Simulation summary

[rev-vdW-DF2] 2H-SSeW, +2% biaxial strain in (0001), no Poisson relaxation (remark: without LO-TO splitting): ω_max(Γ) = 400 1/cm [experimental value: SSeW (Janus 2H-type monolayer, P3m1): highest zone-centre phonon = 420 cm⁻¹ (monolayer, 298 K, Raman)]
[PBE] F6LuSc in P-3m1 (remark: without LO-TO splitting): ω_max(Γ) = 567 1/cm
[LDA] Zn8S3Se3Te2 in P3m1 (remark: without LO-TO splitting): ω_max(Γ) = 337 1/cm
[PET-OMat-S (machine-learned potential)] RuCoPdSi6 in Imm2 (remark: without LO-TO splitting): ω_max(Γ) = 419 1/cm
[LDA] HfO6Sr2Ta in C2/m (remark: without LO-TO splitting): ω_max(Γ) = 832 1/cm
[PBEsol] Ge2HfO8Sn in Cmm2, (001)-plane biaxial strain: +1.5% (remark: without LO-TO splitting): ω_max(Γ) = 775 1/cm
[LDA] C2Cs2Pt in P-3m1 (remark: without LO-TO splitting): ω_max(Γ) = 1821 1/cm [experimental value: highest zone-centre phonon = 1835 cm⁻¹ (powder, Raman)]
[PBE] corundum-type O3Rh2, +1.6% biaxial strain in (0001), no Poisson relaxation (remark: without LO-TO splitting): ω_max(Γ) = 556 1/cm
[GFN1-xTB (tight binding)] Al5As4P in R3m (remark: without LO-TO splitting): ω_max(Γ) = 418 1/cm
[LDA] Al4As3P in Amm2, shear strain of +5.4% between the [001] and [010] directions (remark: without LO-TO splitting): ω_max(Γ) = 418 1/cm
[r2SCAN] CdS in P63mc (remark: without LO-TO splitting): ω_max(Γ) = 297 1/cm [experimental value: CdS (F-43m): highest zone-centre phonon = 246 cm⁻¹ (film, 4.1 nm, 100 K, in situ resonant Raman)]
[SevenNet-l3i5 (machine-learned potential)] wurtzite HgTe in P63mc, +2.4% biaxial strain in the (11-20) plane (remark: without LO-TO splitting): ω_max(Γ) = 122 1/cm [experimental value: HgTe (zinc blende, F-43m): highest zone-centre phonon = 116 cm⁻¹ (film, 1.5 K, resonant Raman scattering)]